Q: What does vdW-DF-C09 give for Ge2N2O [Cmc21] (-1% uniaxial strain along [001])?
A: The atomic volume is 13.5 Å^3/atom.
In the lab, unstrained Ge2N2O (Cmc21) shows a volume of 13.68 Å³/atom (diffraction).

Q: What does SevenNet-0 (machine-learned potential) give for Sr2MnO3 [Immm] (remark: without LO-TO splitting)?
A: The highest optical phonon frequency at Γ is 436 cm⁻¹.